Simulation summary

| compound | symmetry | case | measured | functional | remark | result |
|---|---|---|---|---|---|---|
| MoS4W | P-6m2 | -1% biaxial strain in the (0001) plane | - | GFN1-xTB (tight binding) | doubtful: it relaxed to a cell whose proportions differ from the given one's by over 8% | mean atomic volume 17.0 Å³/atom |
| GeSi5N8 | Pm | -2.25% uniaxial strain along [001] | - | DFT-PBE | - | mean atomic volume 10.8 Å³/atom |
| LaNbO4 | Cmmm | - | - | DFT-PBE | - | E_form -2.94 eV/atom |
| AlPS4 | - | 2D form, on the lattice of CrPS4 | - | DFT-HSE06 | - | electron affinity (EA) 3.65 eV |
| β-GaN | - | - | C11 285 GPa (4.7 K, picosecond acoustics); GaN (F-43m): Young's modulus 293 GPa (film, Berkovich nanoindentation), C12 149 GPa (film, 515 nm, 295 K, surface Brillouin scattering), C44 157.7 GPa (film, 515 nm, 295 K, surface Brillouin scattering); GaN (P63mc): shear modulus 118 GPa | DFT-PBEsol | - | polycrystalline shear modulus in the Voigt-Reuss-Hill approximation 98.68 GPa; E_Hill 254.2 GPa; C11 275.3 GPa; C12 161.9 GPa; C44 143.0 GPa |
| K2NbO6Ta | R3m | +0.75% biaxial strain in the (0001) plane | - | DFT-PBE | - | mean atomic volume 13.4 Å³/atom |
| MoNb2O8W | C2/m | - | - | DFT-HSE06 | - | magnetic moment per atom 0.12 μ_B/atom |
| Ge4Na2Ni3Pd3 | P6/mmm | +0.5% uniaxial strain along [0001] | - | DFT-PBE | - | mean transverse strain ε_trans -0.221 % |
| Cl2P2PtZr | P2/m | - | - | DFT-r2SCAN | - | E_form -0.60 eV/atom |
| Nd2O4Pt | Cmmm | on the lattice of Nd2NiO4 | - | DFT-r2SCAN | - | maximum atom-resolved spin moment 3.001 μ_B |
| AlInPSb | Pmm2 | - | - | PET-OMat-S (machine-learned potential) | - | mean atomic volume 28.0 Å³/atom |
| rocksalt AgBr | - | - | hole mass 1.71 m_e (single crystal, polaron mass; one of two values from band anisotropy, cyclotron resonance), shear modulus 8.7 GPa (treated as isotropic solid), Young's modulus 25.3 GPa, C11 56.2 GPa (rock salt, single crystal), C12 32.7 GPa (NaCl type, single crystal, 300 K, adiabatic) | DFT-PBEsol | - | orientationally averaged effective hole mass (harmonic average) 0.493 m₀; polycrystalline shear modulus in the Voigt-Reuss-Hill approximation 10.45 GPa; E_Hill 29.41 GPa; C11 78.45 GPa; C12 39.52 GPa |
| CoPt2Fe | I-4m2 | - | - | DFT-PBEsol | - | mean atomic volume 13.2 Å³/atom |
| BiI6Sb | - | 2D form | - | PET-OMAD-S (machine-learned potential) | without LO-TO splitting | highest-frequency Γ mode without LO–TO splitting 158 cm-1 |
| Ag2Li2NbO12Ta3 | R3 | on the lattice of Na2Li2Ta3NbO12 | - | DFT-PBEsol | - | computed smallest direct gap 2.044 eV |
| In3GaN4 | P-43m | - | - | DFT-PBEsol | - | incompressibility 145 GPa |